Computed values

TaNb2Mo5 (space group I4/mmm), ε_biax = -1.5% in the (001) plane
functional: PBEsol
lowest optical phonon frequency at Γ (imaginary shown as negative): 136.1 cm^-1

TaRuAs (space group F-43m)
functional: PBEsol
elastic stiffness coefficient c44: 83.37 GPa
ν (Hill average): 0.348
longitudinal wave velocity of the polycrystalline aggregate: 5.150 km/s
transverse acoustic velocity v_T in polycrystalline form: 2.487 km/s
Debye temperature from elastic constants: 322.4 K

BeCd2S2Se (space group Imm2)
functional: r²SCAN
mass density: 4.673 g cm⁻³
average nearest-neighbor distance ⟨d_NN⟩: 2.380 Å
a-axis lattice constant: 3.877 Å
b-axis lattice constant: 3.936 Å
c lattice constant: 17.56 Å
Be-site bond length averaged over the 4 nearest neighbours: 2.252 Å

IrNiCuAl (space group F-43m), fixed IrPtCuAl cell
functional: WC
DOS near E_F (about ±0.2 eV): 0.533 states/eV per atom
average band velocity magnitude at E_F: 4.002 10⁵ m/s
largest local spin magnetic moment μ_spin: 0.000 μB

PdTeO4 (space group C2/c)
functional: DD-RSH-CAM
calculated electronic band gap: 2.77 eV

CoSn2 (space group I4/mcm), uniaxial strain ε = -1.2% along [100]
functional: HSE06
DOS near E_F (about ±0.2 eV): 0.317 states/eV per atom
strain energy: 1.794 meV per atom
longitudinal stress in uniaxial tension (+) or compression (−): -2.748 GPa

Ag4Zn2Al (space group Cmmm)
functional: r²SCAN+SOC
remark: doubtful: it includes the strain energy of another functional's geometry
formation energy: 0.01 eV/atom

RaAuSeF (space group P4/nmm)
functional: HSE06
a-axis lattice constant: 4.469 Å
c lattice constant: 9.430 Å
mass density: 9.188 g cm⁻³
average nearest-neighbor distance ⟨d_NN⟩: 2.749 Å
minimum distance from Ra to its nearest neighbors: 2.733 Å
longest Ra–neighbour distance in the first coordination sphere: 2.733 Å

Ba2CN2F2 (space group P-3m1)
functional: PET-MAD-S 1.6 (machine-learned potential)
modulus of rigidity (Hill average): 11.37 GPa
Hill-averaged Young's modulus: 31.92 GPa
elastic stiffness coefficient c11: 85.15 GPa
elastic stiffness coefficient c12: 36.67 GPa
elastic stiffness coefficient c13: 41.33 GPa
elastic stiffness coefficient c33: 90.86 GPa

BaRu2BP (space group I4mm)
functional: r²SCAN
mass density: 6.725 g cm⁻³
average nearest-neighbor distance ⟨d_NN⟩: 2.417 Å
a-axis lattice constant: 4.038 Å
c lattice constant: 11.55 Å
Ru-site bond length averaged over the 4 nearest neighbours: 2.203 Å

Mg2TiGa (space group P4/mmm)
functional: PBEsol
bulk resistivity at room temperature: 18.2 micro-ohm cm

Mg2Pb3S5 (space group R-3m)
functional: PBEsol0
calculated minimum direct energy gap: 1.798 eV

SrMgAu2 (space group P4/mmm)
functional: HSE06
cell volume per atom: 23.0 A^3/atom

BaSrMgMoO6 (space group F-43m), at 20 gigapascals
functional: r²SCAN
calculated minimum direct energy gap: 2.677 eV

TiS (space group P63/mmc), -3.6% uniaxial strain along [1-100]
functional: r²SCAN
lowest optical phonon frequency at Γ (imaginary shown as negative): 241.2 cm^-1

ErPtBi (space group F-43m), +1% biaxial strain in the (001) plane
functional: HSE06
calculated electronic band gap: 0.00 eV

ScBiO4 (space group Cmmm)
functional: mBJ
direction-averaged hole mass m_h (harmonic mean): 2.084 m₀

CaSn3Te4 (space group Pm-3m)
functional: PBEsol
Debye temperature from elastic constants: 218.1 K

TiTaWAl (space group P4mm)
functional: rSCAN
DOS near E_F (about ±0.2 eV): 0.533 states/eV per atom
average band velocity magnitude at E_F: 2.965 10⁵ m/s

CoGe2 (space group Cmce), ε_biax = -1.5% in the (100) plane
functional: r²SCAN
lowest optical phonon frequency at Γ (imaginary shown as negative): 119.6 cm^-1

Ag2InGaTe4 (space group I-42m)
functional: r²SCAN
calculated electronic band gap: 0.19 eV
experimental value: AgGa0.5In0.5Te2 (alloy, I-42d): band gap 1.16 eV (film, 295 K, optical absorption edge)

CaHfN2 (space group P4/nmm)
functional: r²SCAN
a-axis lattice constant: 3.932 Å
c lattice constant: 8.127 Å
mass density: 6.519 g cm⁻³
average nearest-neighbor distance ⟨d_NN⟩: 2.110 Å

HfRuIrGa (space group F-43m)
functional: LDA
K_0: 251 GPa

La2CuSi3 (space group P-6m2), fixed La2AgSi3 cell
functional: optB88-vdW
calculated electronic band gap: 0.00 eV